hexagonal Ru6GeSi2 in P-62m by HSE06 → calculated E_gap 0.00 eV
rhombohedral CaMgS2O8 in R-3 by PET-MAD-S 1.6+D3(BJ) (machine-learned potential) → average volume per atom 10.9 Å³/atom
tetragonal Ba2Au in I4/mmm by WC → density of states N(E) averaged over approximately E_F ± 0.2 eV 0.914 states/eV per atom, mean carrier speed at the Fermi energy 3.998 10⁵ m/s
orthorhombic AcAg2BS4 in I222 by PBEsol → calculated smallest direct gap 0.490 eV
trigonal Ti2VAlC2 in P3m1, on the lattice of Ti2NbAlC2 by LDA → density of states N(E) averaged over approximately E_F ± 0.4 eV 0.403 states/eV per atom
rhombohedral Ta2Ti3Ni in R-3m by r²SCAN → calculated E_gap 0.00 eV
orthorhombic Nb5Ni in Cmmm by PBEsol → density of states N(E) averaged over approximately E_F ± 0.2 eV 0.981 states/eV per atom
cubic ordered HfGe0.25Sn0.75 in P-43m by PBEsol → softest optical mode frequency at q = 0 (negative if unstable) -32.65 cm^-1
NbV3Ni8 in Immm, -0.5% biaxial strain in the (001) plane by r²SCAN → softest optical mode frequency at q = 0 (negative if unstable) -64.03 cm^-1
hexagonal LaCuTe in P-6m2 by SG4 → average volume per atom 23.4 Å³/atom
CsLi2Au3Br6 in C2/m by B1WC → calculated E_gap 3.75 eV
Cd3GeN in Pm-3m by LDA → average volume per atom 17.8 Å³/atom
γ-silicon nitride by PBEsol → low-frequency dielectric constant 12.6 [experiment: Si3N4 (phase not stated): static permittivity 7.5 (300 K)]
orthorhombic Ga2AlN2P in Imm2, +2.4% biaxial strain in the (001) plane by HSE06 → calculated E_gap 1.27 eV
orthorhombic Zr3Ir2NiZnAl2 in Amm2 by PBEsol → density of states N(E) averaged over approximately E_F ± 0.2 eV 0.605 states/eV per atom
orthorhombic ordered Mg0.25Cd0.75Se0.25Te0.75 in Amm2 by GLLB-SC → conduction-band effective mass 0.11 m_0
cubic boron nitride in F-43m, -1% uniaxial strain along [001] by PBEsol (remark: without LO-TO splitting) → ω_max(Γ) 1060 cm^-1 [experiment: unstrained BN (F-43m): highest zone-centre phonon 1054 cm⁻¹]
orthorhombic Cu2MnZrS4 in Fmm2 by BEEF-vdW → max. atomic spin moment m_s 4.173 μ_B
orthorhombic Au3PS4 in Pmn21 by optB88-vdW (remark: doubtful: it includes the strain energy of another functional's geometry) → enthalpy of formation -0.06 eV atom⁻¹
monoclinic SrGe2Br6 in C2/m by rVV10 → conduction-band effective mass 0.59 m_0
tetragonal Y3Zn2Ga in P4/mmm by GAM → enthalpy of formation -0.38 eV atom⁻¹
trigonal MnNiPdSe6 in P312 by rVV10 (remark: not the ground state; without LO-TO splitting) → ω_max(Γ) 246 cm^-1
Ag2SOH2 in Pmn21 by B3LYP → calculated smallest direct gap 2.531 eV
rhombohedral PdNi2Sn4 in R-3m, at 4 GPa by HSE12 → average volume per atom 18.2 Å³/atom